Yb4Rh7Sb6 (Im-3m): calculated and measured properties

Volume. Calculations give 19.49 Å³/atom with r2SCAN. Measurements give 19.05 Å³/atom (293 K, diffraction).

Lattice constant a. Calculations give 8.718 Å with r2SCAN. Measurements give 8.659 Å (single crystal, single-crystal X-ray diffraction).